First-principles data

InAl2P2As (Imm2) / PBEsol (remark: doubtful) / static dielectric constant ε0 12.1
CaSn2Se3 (Immm, #71), +2.25% shear strain between [001] and [010] / PBEsol (remark: doubtful) / static dielectric constant ε0 95.7
Sc4S3O5 (Cm, #8) / PBEsol / static dielectric constant ε0 12.8
rock-salt SrO (Fm-3m), -2.4% uniaxial strain along [111], other dimensions held / PBEsol / static dielectric constant ε0 17.8 [expt.: unstrained SrO (Fm-3m): static permittivity 13.3 (273 K, dielectric measurement at 2 MHz)]
BeZnTe2 (P-4m2, #115), +0.75% uniaxial strain along [001] / PBEsol / static dielectric constant ε0 10.1
rhombohedral BaTiO3, +2.25% uniaxial strain along [11-20] / r2SCAN (remark: doubtful: two programs disagree under PBEsol) / static dielectric constant ε0 97.1 [expt.: unstrained BaTiO3 (trigonal, R3m): static permittivity 500 (173 to 203 K, approximate, below 1e8 Hz)]
lime (CaO) / r²SCAN+D4 / static dielectric constant ε0 13.8 [expt.: static permittivity 11.8 (283 K, at 2 MHz)]
Ba2H2BrCl3 (Pm, #6) / r2SCAN / static dielectric constant ε0 8.1